First-principles data

high-temperature barium metasilicate | DFT-r2SCAN | formation energy per atom -3.23 eV per atom [observed: formation enthalpy = -3.365 eV/atom (tabulated standard value)]
L12 Ga$_{3}$Sc (110) in #221 | DFT-r2SCAN | surface energy σ 1.07 J/m2
Ni$_{4}$Co$_{3}$ in #139 | DFT-r2SCAN | elongation of the equilibrium crystal shape 1 | equilibrium crystal shape (ECS) flatness 1 | average surface energy of the equilibrium crystal shape 2.36 J/m2 | formation energy at a particle size of 5 nm 0.198 eV per atom | equilibrium morphology sphericity 0.94
CsSbSe2 in P21/c | a fit to the RPA's screening (on r2SCAN's bands) | screening parameter 1.13 Å⁻¹
NaDyO2 in C2/c, neutral O vacancy, O-rich | DFT-r2SCAN | formation enthalpy 7.11 eV
Cd$_{4}$RbAs$_{3}$ (10$\bar{1}$4) in #166 | DFT-r2SCAN | surface energy σ 0.32 J/m2
CdLaCsS$_{3}$ in #63 | r2SCAN+rVV10 | volumetric mass density 4.36 g/cc | signed distance to the hull of all other phases (positive above) 6 meV/atom | cohesion energy 4.32 eV per atom
Fe$_{2}$Mn$_{13}$ in #113 | DFT-r2SCAN | largest local moment 3.59 μ_B | magnetic polarization J 0.01 T | modulus of the electron spin polarization P(E$_{F}$) 16 %
Rb$_{4}$SiTe$_{4}$ in #137 | r2SCAN+rVV10 | atomic volume 42.4 Å³/atom
Pt$_{5}$S$_{4}$ (001) in #14 | RPBE (remark: on (001), C next to Pt, O to S) | RPBE activation energy for CO$_{2}$ dissociation from the gas phase 2.193 eV | RPBE energy of CO$_{2}$ fragments coadsorbed on neighboring sites 1.74 eV | RPBE energy of the CO$_{2}$ dissociation transition state relative to the gas-phase molecule and clean surface 2.19 eV
Pt$_{3}$TiSc$_{2}$ (001) in #71 | DFT-r2SCAN | work function Φ 3.64 eV
RhSe$_{2}$Cl$_{7}$ in #14 | DD-r2SCANH with spin-orbit coupling | calculated E$_{g}$ 4.08 eV
Ba$_{2}$CaB$_{2}$O$_{6}$ in #12 | a calculation of Ce³⁺'s light (r2SCAN+U ΔSCF and a learned potential's force constants) | width of each of the two Ce³⁺ emission bands at 300 K 321 meV
Pt5Be3 in P4/mmm | DFT-r2SCAN | net magnetization 0.00 μB per atom
ordered Hf$_{0.5}$Zr$_{1.5}$N (20$\bar{2}$1) in #164 | RPBE | RPBE ΔE$_{ads}$(*H) -1.34 eV
BiYLa in #129 | DFT-r2SCAN | surface energy of the most stable facet and termination 0.57 J/m2 | work function ϕ of the energetically favoured termination of the easiest-to-form crystal face 2.37 eV
Ti$_{8}$Al$_{7}$SbN$_{16}$ (001) in #2 | DFT-r2SCAN | surface energy σ 0.91 J/m2
Sn$_{4}$Y$_{5}$ (001) in #64 | DFT-r2SCAN | surface energy σ 1.04 J/m2
Cu$_{4}$Zr$_{3}$Si$_{2}$ (10$\bar{1}$0) in #189 | DFT-r2SCAN | surface energy σ 2.16 J/m2
ordered Ga$_{0.25}$Al$_{0.75}$As in #121 | r2SCAN+rVV10 | formation energy per atom -0.56 eV per atom
AuSc$_{2}$Ge in #11 | DFT-r2SCAN | net magnetization 0.00 μB per atom
TmSb15Br48 in Cm, (10-1) surface | r2SCAN+rVV10 | surface energy σ 0.18 J/m2
Sc$_{2}$SeS$_{2}$ in #70 | DFT-HSE06 | calculated minimum direct band gap 1.60 eV | calculated band-gap energy (incl. SOC) 1.55 eV
Zr3Ge2 in P4/mbm, (211) surface | r2SCAN+rVV10 | surface energy σ 2.02 J/m2